Calculations on Sc3MgN (Pm-3m) with r²SCAN yield a volume per atom of 18.5 Å^3/atom.

With PET-OMAD-S (machine-learned potential), we obtain for AgCaAs (F-43m) a volume per atom of 22.5 Å^3/atom. Experimentally, AgCaAs (P-62m) has a volume of 21.32 Å³/atom (diffraction).

With GGA-PBEsol, we obtain for Sr2N2Cl (C2/c) a volume per atom of 19.2 Å^3/atom.

With r²SCAN, we obtain for TiZrSi (I4/mmm) (under biaxial strain of +1.2% in the (001) plane) a volume per atom of 17.9 Å^3/atom.

With MACE-MPA-0+D3(BJ) (machine-learned potential), we obtain for beryllium telluride (BeTe) (P-3m1) a volume per atom of 23.5 Å^3/atom.

With r2SCAN+rVV10, we obtain for AlZrHf (P6_3/mmc) a volume per atom of 20.0 Å^3/atom.

With r²SCAN, we obtain for ordered Al0.5Ga0.5N (R3m) (under biaxial strain of +1.6% in the (0001) plane) a volume per atom of 11.2 Å^3/atom.

With PET-OMat-S (machine-learned potential), we obtain for Ti5Si (R32) a volume per atom of 16.3 Å^3/atom.